First-principles data

Calculations on MoSi2-type Ti$_{2}$Zn with r2SCAN yield an average energy of a set of vacancies of 1.61 eV.

With GW (G0W0@r2SCAN), we obtain for Ga$_{4}$GeSb$_{2}$Se (I-42m, no. 121) (start: r²SCAN) a computed band gap of 0.8 eV.

With r2SCAN, against HSE06's band edges, we obtain for Pd on Ga's site in beta-Ga2Se3 (Cc) a defect donor level below the conduction band edge of 1.93 eV, an acceptor energy level E$_{A}$ measured from the top of the valence band of 0.81 eV, an energy separation between the deepest defect level and the nearest band edge of 0.81 eV, a defect emission peak energy of 1.07 eV and a classical capture barrier of 1.25 eV.

Calculations on GaSc$_{4}$Tc (F-43m, no. 216) with r2SCAN yield a bulk modulus B of 78 GPa.

Calculations on Sb$_{3}$Si$_{3}$Tb$_{10}$ (P-62m, no. 189) with r2SCAN+rVV10 yield a density ρ of 8.14 g/cm³, an energy above the lowest-energy combination of other phases of 28 meV/atom and a N(E$_{F}$) of 0.64 per eV per atom.

With r2SCAN, we obtain for BaO$_{2}$Zn (P3$_{1}$21, no. 152) a Fröhlich α$_{e}$ of 1.93, an E$_{b}$ of the large electron polaron of 100.5 meV, a large-polaron mass m$_{pol}$ (electrons) of 0.569 m₀, a Fröhlich coupling constant for holes of 5.43, a Fröhlich polaron binding energy for holes of 299.4 meV and a m$_{pol}$* (large hole polaron) of 15.734 m₀.

With r2SCAN, we obtain for the Cu$_{2}$LiSi(110) surface (Fm-3m, no. 225) (remark: on (110), next to Cu) a r2SCAN E$_{act}$ for H$_{2}$_ads dissociation of 0.50 eV, a H$_{2}$ dissociation barrier starting from the gas-phase molecule at the r2SCAN level of 0.42 eV and a transition-state (TS) energy for H$_{2}$ splitting at the r2SCAN level of 0.42 eV.

With r2SCAN+rVV10, we obtain for a neutral Te vacancy in Ag3BiTe4 (C2/m) (Te-rich) a ΔE$_{f}$ of 1.1 eV.

With HSE06, we obtain for Br$_{3}$Cl$_{3}$GdK$_{3}$ (R3, no. 146) a computed band gap of 6.0 eV.

With RPBE, we obtain for the (210) surface of Pd4ZnSi (Pnma) a work function of 4.6 eV.

Calculations on AgCu7P8N16 (I-4) with Slack's formula on r2SCAN's elastic constants yield a lattice thermal conductivity estimated with the Slack equation at 300 K of 6.8 W/(m·K).

With r2SCAN, we obtain for the Cu$_{4}$Si$_{4}$Zr$_{3}$(121) surface (Immm, no. 71) a work function of 4.3 eV.

With r2SCAN+rVV10, we obtain for AlFe$_{3}$Zr$_{2}$ (P6$_{3}$/mmc, no. 194) a ΔH$_{f}$ of -0.3 eV atom⁻¹.

Calculations on K2ZnF4 (I4/mmm) with r2SCAN+rVV10 yield a V/N of 15 Å³ per atom. Experimentally, K2ZnF4 (I4/mmm) has a volume of 15.42 Å³/atom (diffraction).

Calculations on Tl2Ag2GeTe4 (Fmm2) with r2SCAN+rVV10 yield a computed band gap of 0.3 eV.

Calculations on GeO$_{8}$Ti$_{3}$ (P2/m, no. 10) with r2SCAN yield a ΔH$_{f}$ of -2.9 eV atom⁻¹.

With HSE06, we obtain for Sb(TeO3)Cl (Pnma) a computed min. direct gap of 4.56 eV.

With rev-vdW-DF2, we obtain for NaTbO2 (I41/amd) a density ρ of 6.43 g/cm³ and an energy above the lowest-energy combination of other phases of -111 meV/atom.

Calculations on Al$_{7}$Ta$_{6}$ (R-3m, no. 166) with r2SCAN yield a density ρ of 10.14 g/cm³, an energy above the lowest-energy combination of other phases of 27 meV/atom, an atomization energy per atom of 5.91 eV atom⁻¹ and a N(E$_{F}$) of 0.65 per eV per atom.

Calculations on K2Pb2Ge2O7 (P-3) with r2SCAN yield a bulk modulus B of 44 GPa.

With r2SCAN, we obtain for InNb$_{3}$O$_{9}$ (P2$_{1}$, no. 4) a modulus of rigidity (G) of 67 GPa and a Young's modulus (Y) of 164 GPa.

With r2SCAN, we obtain for AgMg$_{15}$O$_{48}$Si$_{16}$ (Cmm2, no. 35) a ΔH$_{f}$ of -2.7 eV atom⁻¹.

With r2SCAN+rVV10, we obtain for the L21 GaNi$_{2}$Sc(110) surface (spin polarisation off) a γ$_{surf}$ of 1.7 J m-2.

With the study of adsorption in HSE06+D4 (starting from r2SCAN's structures), we obtain for the BiScTe$_{3}$(11-20) surface (R3m, no. 160) a CO adsorption energy (HSE06+D4) of -0.83 eV.